Calculated properties

Crystal; Symmetry; System; Functional; Remark; Result; observed
trigonal Fe3Rh2Ga; P-3m1, trigonal; -; DFT (r2SCAN); -; "largest site-resolved magnetic moment 3.19 μB; saturation magnetisation μ_0M_s 1.45 T; magnitude of the spin polarization at the Fermi level 37 %; min(E_non-FM) − E_FM 79 meV per magnetic atom"; -
tetragonal Li4Ho5Ni4Ge6; P4/mbm, tetragonal; -; DFT (r2SCAN); -; K_0 87 GPa; -
CsNdTe2; R-3m; -; hybrid DFT (HSE06); 4f levels left out; "calculated smallest direct gap 2.70 eV; calculated band gap with SOC 1.66 eV"; -
Ba2CoWO6; Fm-3m; -; r2SCAN+U; -; "OER overpotential 0.52 V; Gibbs free energy change for converting adsorbed OH to adsorbed O 1.66 eV; OH adsorption free energy 0.12 eV; absolute deviation of the OH* → O* reaction free energy from 1.6 eV 0.06 eV"; -
tetragonal Ni3CuZn4; P4/mmm, tetragonal; -; DFT (r2SCAN); -; "modulus of rigidity 56 GPa; elastic modulus (E) 150 GPa"; -
trigonal AlSbO3(SeO3); P3, trigonal; -; r2SCAN+D4; -; atomic volume 11.4 Å3/atom; -
monoclinic C3H3O3N3; C2/c, monoclinic; -; r2SCAN+rVV10; -; magnetization M 0.00 μB per atom; -
orthorhombic AlSb; Pnnm, orthorhombic; -; r2SCAN+rVV10; -; atomic volume 30.0 Å3/atom; AlSb (F-43m): volume 28.86 Å³/atom (diffraction)
triclinic Sr15LaTa7TcO24N8; P1, triclinic; -; DFT (r2SCAN); -; "theoretical density 6.70 g cm⁻³; energy above the lowest-energy combination of other phases 60 meV/atom; cohesive energy E_c 6.26 eV per atom"; -
MgZr3N; Pm-3m; (221) surface; DFT (r2SCAN); -; electron work function 3.68 eV; -
tetragonal AgAlTe2; I-42d, tetragonal; -; r2SCAN+rVV10; -; magnetization M 0.00 μB per atom; -
triclinic Lu8Hf6O23; P1, triclinic; -; DFT (r2SCAN); -; "theoretical density 9.91 g cm⁻³; energy above the lowest-energy combination of other phases 38 meV/atom; cohesive energy E_c 7.50 eV per atom"; -
tetragonal KInSe2; I4/mcm, tetragonal; start: r²SCAN; GW (G₀W₀@r2SCAN); -; calculated band gap E_g 3.18 eV; KInSe2 (C2/c): optical gap 2.71 eV (at an unstated temperature, from a Tauc plot of absorption, on a film)
perovskite-type CeRh3B; -; (100) slab; RPBE; -; N adsorption energy (RPBE) -0.62 eV; -
orthorhombic ScMgGeAs; Cmcm, orthorhombic; -; DFT (r2SCAN); -; K_0 67 GPa; -
orthorhombic PbAl2O4; Pna2_1, orthorhombic; -; DFT (r2SCAN); -; "modulus of rigidity 27 GPa; elastic modulus (E) 67 GPa"; -
Ca7PtGa16Se16S16; P2; -; DFT (PBEsol); -; formation energy -0.98 eV per atom; -
orthorhombic ordered Zr0.5Ti1.5Si; Fmm2, orthorhombic; -; DFT (r2SCAN); -; magnetization M 0.00 μB per atom; -
cubic CsScRu(CN)6; F-43m, cubic; (100) slab; DFT (r2SCAN); -; surface energy γ 0.59 J m⁻²; -
orthorhombic YZrRe2Os2; Cmc2_1, orthorhombic; (011) slab; DFT (r2SCAN); -; surface energy γ 2.52 J m⁻²; -
rhombohedral LaNiO3; R-3, rhombohedral; -; DFT (r2SCAN); -; calculated band gap E_g 0.93 eV; LaNiO3 (R-3c): band gap 0 eV (a metal, no gap)
rhombohedral AlRhO3; R3c, rhombohedral; (0001) slab; DFT (r2SCAN); may be polar; surface energy γ 1.86 J m⁻²; -
Y2NF3; I-42d; -; r2SCAN0; -; calculated band gap E_g 5.62 eV; -
FeGaO3; C2/m; -; r2SCAN+U; -; magnetization M 0.00 μB per atom; FeGaO3 (orthorhombic Pc2_1n, Pna21): saturation moment per atom 0.09 μB (ceramic, 5 K, vibrating sample magnetometry)